DFT (LDA) predicts that CrIr<sub>7</sub> (space group Fm-3m) ((111) plane strained biaxially by +1.5%) (remark: doubtful) has a cell volume per atom of 13.8 Å³ per atom.

DFT (r2SCAN) gives UPtSn (space group F-43m) a net magnetization of 0.67 μ_B/atom.

DFT (LDA) predicts that Pd<sub>2</sub>AuAgSn<sub>4</sub> (space group P-3m1) (in the unit cell of Pd<sub>2</sub>AuCuSn<sub>4</sub>) has a N(E) within ~0.2 eV of E<sub>F</sub> of 0.385 states/eV per atom.

Experiment gives ZnS (R3m) a volume of 19.85 Å³/atom (15-layer polytype, diffraction). Stillinger-Weber (force field) predicts that 15R-ZnS has a cell volume per atom of 19.7 Å³ per atom.

hybrid DFT (HSE06) gives Pt<sub>6</sub>In (space group R-3) a calculated VBM–CBM gap of 0.00 eV.

PBE0@PBE predicts that BaSrZr2O6 (space group Imm2) (-1% uniaxial strain along [100]) has a calculated VBM–CBM gap of 6.08 eV.

Experimentally, unstrained Mg2SnS4 (orthorhombic, Pnma) has a band gap of 2.05 eV (approximate). hybrid DFT (HSE06) gives Mg<sub>2</sub>SnS<sub>4</sub> (space group I-42m) ((100) plane strained biaxially by +1.2%) a calculated VBM–CBM gap of 3.67 eV.

DFT (r2SCAN) predicts that AuBi (space group P21/m) has a cell volume per atom of 24.5 Å³ per atom.

DFT (r2SCAN) gives W5Ir (space group Cmmm) (remark: doubtful: it includes the strain energy of another functional's geometry) an E<sub>form</sub> of 0.12 eV atom⁻¹.

PET-OMat-S (machine-learned potential) gives SrCrF6 (space group Fm-3m) a modulus of rigidity (Hill average) of 18.66 GPa, an aggregate Young's modulus Y (VRH) of 49.73 GPa, an elastic constant C<sub>11</sub> of 128.0 GPa, an elastic constant C<sub>12</sub> of 10.08 GPa, an elastic constant C<sub>44</sub> of 6.37 GPa and a Poisson's ratio (Voigt–Reuss–Hill average) of 0.332.

CHGNet 0.3.0 (machine-learned potential) predicts that delafossite InAgO2 (space group R-3m) (+2.25% shear strain between [1-100] and [11-20]) has a ΔE vs. the undeformed cell of 0.753 meV per atom and a shearing stress of 0.712 GPa.

hybrid DFT (HSE06) predicts that CsTaF<sub>6</sub> (space group R-3) (remark: doubtful: it relaxed to a cell whose proportions differ from the given one's by over 8%) has an E<sub>form</sub> of -3.41 eV atom⁻¹.